Calculations on ScFeCr2O6 (#146) with BLYP (remark: not the ground state; doubtful: the gap is so narrow that the bands may be crossed or inverted) yield a theoretical band gap of 0.04 eV.
With mBJ, we obtain for KRhSe2 (#166) (uniaxial strain ε = +2% along [0001]) a theoretical band gap of 1.54 eV.
With HISS, we obtain for silicon ditelluride (#205) (uniaxial strain ε = -1.6% along [111]) a theoretical band gap of 0.00 eV.
With rSCAN, we obtain for AgBi2S3Cl (#11) (ε_biax = +2% in the (001) plane) a theoretical band gap of 0.70 eV.
With r²SCAN+SOC, we obtain for palladium diselenide (#58) (lattice parameters set to NiSe2 values) a theoretical band gap of 0.00 eV. In the lab, unstrained PdSe2 (layered pentagonal, Pbca) shows a band gap of 0.5 eV (optical transmission and reflection).
Calculations on ilmenite-type zinc metastannate (#148) (uniaxial strain ε = -1% along [0001]) with TASK yield a theoretical band gap of 3.18 eV. Experimentally, unstrained ZnSnO3 (R-3) has a band gap of 3.7 eV (powder, optical absorption).
With LDA, we obtain for C20H8Cl4N2 (P21/c) (at 1 GPa) a theoretical band gap of 0.33 eV.
With HSE06, we obtain for Pt5Pd2Zn (I4/mmm) (+2.4% biaxial strain in the (100) plane) a theoretical band gap of 0.00 eV.
Calculations on Co4Ga3Ge (#166) with HSE06 yield a theoretical band gap of 0.00 eV.
With r²SCAN, we obtain for MnAu8Cu2 (C2/m) (+0.75% biaxial strain in the (100) plane) a theoretical band gap of 0.00 eV.
With PBEsol, we obtain for In2AlGa2P4As (Cm) (+1.2% uniaxial strain along [100]) a theoretical band gap of 0.97 eV.
With HSEsol, we obtain for K3Ag2AuAs2 (C2/m) (-2.4% biaxial strain in the (001) plane) a theoretical band gap of 1.31 eV.
Calculations on CaY2Au2AgIn3 (#38) with PBEsol yield a theoretical band gap of 0.00 eV.
Calculations on U4Ir4TlIn (#83) with HSE06 yield a theoretical band gap of 0.00 eV.
Calculations on Y5Sc3Sb6As2 (#166) with HSE06 yield a theoretical band gap of 0.00 eV.
Calculations on chalcopyrite silver aluminum diselenide (uniaxial strain ε = +1% along [001]) with HSE06 yield a theoretical band gap of 2.32 eV. As measured, unstrained AgAlSe2 (I-42d) has a band gap of 2.55 eV.
With N12, we obtain for Sn3STe2 (#12) (lattice parameters set to Ge3STe2 values) a theoretical band gap of 0.00 eV.
With rSCAN, we obtain for KLaTi2O6 (#38) (initial symmetry: Cm (No. 8)) a theoretical band gap of 2.37 eV.
Calculations on BaCa3O4 (#221) (lattice parameters set to SrCa3O4 values) with rSCAN yield a theoretical band gap of 2.31 eV.
Calculations on CsAuHgO2 (#67) with mBJ yield a theoretical band gap of 1.58 eV.
With HSE06, we obtain for Sc2FeVO6 (R3) (-2.4% biaxial strain in the (0001) plane, other dimensions held) (remark: doubtful) a theoretical band gap of 1.98 eV.
Calculations on Pb4SSe2Te (P2/m) with PBEsol yield a theoretical band gap of 0.00 eV.
Calculations on Rh2Pt7 (#69) with LDA yield a theoretical band gap of 0.00 eV.
With HSE06, we obtain for Zn3Al4Ga (R-3m) (+1.2% shear strain between [1-100] and [11-20]) a theoretical band gap of 0.00 eV.